Calculated properties

[DFT-HSE06] rhombohedral Ba2BiSbO6: calculated bandgap = 2.9 eV
[DFT-HSE06] BaZnGeO4 (space group P63, hexagonal): calculated bandgap = 4.9 eV
[DFT-HSE06] BaIn2Te4 (space group P4/nbm, tetragonal): calculated bandgap = 1.5 eV
[DFT-r2SCAN] delta-YH2 (space group Fm-3m, cubic): calculated bandgap = 0.0 eV
[DFT-HSE06] PbF4 (space group I4/mmm, tetragonal): calculated bandgap = 3.7 eV
[r2SCAN+rVV10] Ba2ThC6 (space group Cmmm, orthorhombic): calculated bandgap = 0.0 eV
[HSE06+D3] CuAlSe2 (space group Pmc21, orthorhombic): calculated bandgap = 2.2 eV [experiment: CuAlSe2 (I-42d): band gap 2.67 eV (295 K)]
[DFT-HSE06] RbGeI3 (space group P212121, orthorhombic): calculated bandgap = 1.8 eV
[DD-r2SCANH with spin-orbit coupling] BaLa2O2F4 (space group P4/nmm): calculated bandgap = 7.4 eV
[DFT-r2SCAN] Li2Ba2P (space group P63/mmc, hexagonal): calculated bandgap = 0.0 eV
[r2SCAN+rVV10] LiMnO4 (space group Cmcm): calculated bandgap = 1.6 eV
[DFT-HSE06] InAlO3 (space group P63/mmc, hexagonal): calculated bandgap = 4.1 eV